First-principles data

At the PBE level, YSeH [P-6m2] shows a calculated band gap of 1.53 eV.
At the LDA level, Ge2IrNi3Si2 [Pm, monoclinic] (+3% isotropic strain within the (001) plane) shows a calculated band gap of 0.00 eV.
At the GW (G0W0@PBEsol) level, cubic perovskite BaO3Zr (+2.4% [111] uniaxial strain) shows a calculated band gap of 4.62 eV. When unstrained BaO3Zr (perovskite, Pm-3m) is measured, the band gap is 5.0 eV (powder, optical spectroscopy).
According to SCAN, BaCaHf2O6 [P4/mmm, tetragonal] has a calculated band gap of 4.08 eV.
At the HSE06@PBE level, Bi2OS2 [P4/nmm] shows a calculated band gap of 1.18 eV. Experiment gives it a band gap of 0.99 eV (tetragonal layered, CeOBiS2 type, powder, diffuse reflectance).
According to HSE06@PBE, AlInO3 [R32, rhombohedral] (under biaxial strain of +2% in the (10-10) plane, other dimensions fixed) has a calculated band gap of 3.91 eV.
At the HSE06 level, Cl2Mn [C2/m, monoclinic] shows a calculated band gap of 4.89 eV.
At the GW (G0W0@PBE) level, GaO3Sc [R3c, rhombohedral] shows a calculated band gap of 5.63 eV.
According to PBE, AlGa3InSb5 [Imm2, orthorhombic] (under biaxial strain of +2.4% in the (001) plane, other dimensions fixed) has a calculated band gap of 0.00 eV.
According to AM05, CsCl-type MnV has a calculated band gap of 0.00 eV.
According to HSE06@PBE, CO6Si2 [C222, orthorhombic] (under 5 GPa) has a calculated band gap of 8.00 eV.
At the PBEsol level, GeO6PbTi2 [P4mm, tetragonal] shows a calculated band gap of 1.44 eV.
According to HSE06@PBE, rutile F2Mg [P42/mnm, tetragonal] has a calculated band gap of 9.05 eV. Measurements on it find a band gap of 12.2 eV.
At the rev-vdW-DF2 level, SiTiV [R3m, rhombohedral] shows a calculated band gap of 0.00 eV.
According to r2SCAN, t-O2Zr (+2% isotropic strain within the (001) plane) has a calculated band gap of 4.23 eV. When unstrained O2Zr (tetragonal, P42/nmc) is measured, the band gap is 5.8 eV.
At the r2SCAN level, InGaTeSe [P2/m] (+1.6% uniaxial strain along [001]) shows a calculated band gap of 0.00 eV.
According to PBEsol, AlCoCu [Pmmm, orthorhombic] has a calculated band gap of 0.00 eV.
According to HSE06+D4, Ga4P3Sb [R3m, rhombohedral] has a calculated band gap of 0.50 eV.
At the HSE06@PBE level, hexagonal GeO2 (+3% isotropic strain within the (0001) plane) shows a calculated band gap of 5.19 eV. Measurements on unstrained GeO2 (hexagonal, quartz type, P3121) find a band gap of 6.6 eV.
At the PBE level, BN2Sc [R3m, rhombohedral] shows a calculated band gap of 2.52 eV.
At the PBE level, BaSrTi2Se6 [P4/mmm] (at 4 GPa) shows a calculated band gap of 0.00 eV.
At the HSE06 level, Al2CS [P3m1, trigonal] (-2.4% isotropic strain within the (11-20) plane) shows a calculated band gap of 2.31 eV.
According to PBE+D3(BJ), alpha-BiI [C2/m, monoclinic] (+2.4% [010]/[100] shear strain) has a calculated band gap of 0.53 eV. As measured, BiI (C2/m) has a band gap of 0.17 eV (roughly, a direct gap, at 80 K, by angle-resolved photoemission, on a single crystal).
At the HSE06 level, N2STi2 [Cmc21, orthorhombic] (under 4 GPa) shows a calculated band gap of 2.31 eV.
According to PBE, α-quartz O2Si [P3221, trigonal] has a calculated band gap of 5.85 eV. In the lab, it shows a band gap of 8.9 eV (hexagonal, direct).
According to HSE06@PBE, MoSeTe [P-6m2, hexagonal] has a calculated band gap of 1.07 eV.
At the PBE+D3(BJ) level, 1T-Se2Ta (-3% isotropic strain within the (0001) plane) shows a calculated band gap of 0.00 eV. In experiments on unstrained Se2Ta (P63/mmc), the band gap is 0 eV (a metal, no gap).
At the PBEsol level, CuAu-ordered GaInSb2 (under 1.5 GPa) shows a calculated band gap of 0.00 eV. Measurements on Ga0.5In0.5Sb (alloy, F-43m) at ambient pressure find a band gap of 0.43 eV.
According to PBE0@PBE, AlGaN2 [Pmn21, orthorhombic] (-1.5% isotropic strain within the (100) plane) has a calculated band gap of 5.15 eV.
At the WC level, B3Ni4 [C2/c, monoclinic] (+2% isotropic strain within the (100) plane) shows a calculated band gap of 0.00 eV.
At the optB88-vdW level, O5Ta2 [I4/mmm, tetragonal] shows a calculated band gap of 1.70 eV. Experiment gives O5Ta2 (phase not stated) a band gap of 3.9 eV.
At the PBEsol level, Al2GaN3 [Cm, monoclinic] (+3.6% isotropic strain within the (001) plane) shows a calculated band gap of 2.67 eV. In experiments on Al2GaN3 (alloy, P63mc), the band gap is 4.87 eV (film, optical transmittance and reflectance).